How well do first-principles methods describe C6H4CuN6O2 (P21/m)?

### Volume
| source | value | notes |
|---|---|---|
| r2SCAN+rVV10 | 11.46 Å³/atom | calculated |
| expt. | 11.82 Å³/atom | 120 K, diffraction |